## trigonal Mo2SeS3 [#156]
HSE06 results
calculated least direct gap: 1.62 eV
calculated band gap with spin-orbit coupling: 1.15 eV
lab value: Mo2SeS3 (alloy, P63/mmc): optical gap = 1.79 eV (1 layer, photoluminescence)

## Mg2ZnS3 [Cc]
HSE06 results
calculated least direct gap: 4.14 eV

## Ag2BeSnTe4 [I-42m]
HSE06 results
calculated least direct gap: 0.31 eV

## olivine magnesium orthosilicate
HSE06 results
calculated least direct gap: 6.70 eV
lab value: band gap = 8.4 eV (forsterite, single crystal)

## InGaTeS2 [Cmc21]
r2SCAN+rVV10 results
calculated least direct gap: 1.61 eV

## GaAs (gallium arsenide)
HSE06 results
calculated least direct gap: 1.45 eV
lab value: band gap = 1.42 eV (300 K, bulk)

## triclinic NiV2O6 (nickel metavanadate) [#2]
r2SCAN+U results
calculated least direct gap: 2.25 eV

## monoclinic Cd5OS4 [#4]
HSE06 results
calculated least direct gap: 1.91 eV
calculated band gap with spin-orbit coupling: 1.89 eV

## triclinic NaBaP3O9·3H2O [#2]
r2SCAN0 results
calculated least direct gap: 8.46 eV
density: 2.78 g/cm³
energy above competing phases: 36 meV/atom
lab value: density = 2.771 g/cm³ (single crystal, X-ray density)

## rhombohedral AlSe (aluminum monoselenide) [#160]
HSE06 results
calculated least direct gap: 2.94 eV

## hexagonal Li2Te (lithium telluride) [#194]
HSE06 results
calculated least direct gap: 2.78 eV

## tetragonal Ag2MgSiTe4 [#82]
HSE06 results
calculated least direct gap: 1.78 eV
calculated band gap with spin-orbit coupling: 1.56 eV

## tetragonal SiS2 [I-42d]
HSE06 results
calculated least direct gap: 4.33 eV

## MgMoN2 [P63/mmc]
HSE06 results
calculated least direct gap: 2.38 eV
calculated band gap with spin-orbit coupling: 1.24 eV

## Sr3(BO3)2 [R-3c]
HSE06 results
calculated least direct gap: 6.31 eV

## orthorhombic Al4CO4 (aluminum tetraoxycarbide) [#36]
HSE06 results
calculated least direct gap: 5.31 eV

## monoclinic Ga2Si2O7 [#15]
HSE06 results
calculated least direct gap: 5.98 eV

## cristobalite-type boron arsenate [#82]
HSE06 results
calculated least direct gap: 7.30 eV

## tetragonal C3H6ON2 [#88]
HSE06 results
calculated least direct gap: 6.63 eV

## cubic aluminum nitride [#216]
HSE06 results
calculated least direct gap: 5.55 eV
lab value: AlN (F-43m): smallest direct gap = 5.93 eV (film, spectroscopic ellipsometry)

## ZnAlSbTe [Pmn21]
HSE06 results
calculated least direct gap: 2.13 eV
calculated band gap with spin-orbit coupling: 1.92 eV

## ZrSn4Se6 [C2/m], no spin
r2SCAN+rVV10 results
calculated least direct gap: 0.50 eV

## orthorhombic Al8SiO14 [#26]
HSE06 results
calculated least direct gap: 5.12 eV

## monoclinic LiAgO2 [#14]
HSE06 results
calculated least direct gap: 2.43 eV